Simulation summary

[DFT-LDA] HfSnS₄ [C2/m], uniaxially strained by -1.2% along [001] (remark: doubtful): density of states within about 0.2 eV of the Fermi level = 0.105 states/eV per atom
[GGA-PBEsol] HfZr₂SnO₈ [I-42m]: hole mass (harmonic mean over directions) = 1.492 m_e
[PW91] MgYAuIn [F-43m]: calculated band gap = 0.00 eV
[GGA-PBE] AgAu2 [Cmcm], +0.5% biaxial strain in the (001) plane: density of states within about 0.2 eV of the Fermi level = 0.291 states/eV per atom, energy relative to the unstrained cell = 0.331 meV/atom, mean in-plane stress, positive in tension = 0.440 GPa
[MACE-MPA-0 (machine-learned potential)] Y₂AgO₄ [I4/mmm]: shear modulus (Hill average) = 42.70 GPa, Young's modulus (Hill average) = 116.7 GPa, elastic constant C11 = 320.2 GPa, elastic constant C12 = 147.6 GPa, elastic constant C13 = 49.62 GPa, elastic constant C33 = 228.5 GPa
[r2SCAN meta-GGA] scandium(II) chloride [Fm-3m]: density of states within about 0.2 eV of the Fermi level = 1.867 states/eV per atom, mean Fermi velocity = 1.169 10⁵ m/s
[GGA-PBE] nitratine (nitrate of soda): volume = 13.1 Å³ per atom [experiment: volume = 12.28 Å³/atom (diffraction)]
[PET-OMat-S (machine-learned potential)] In₃GaN₄ [Pm]: volume = 14.9 Å³ per atom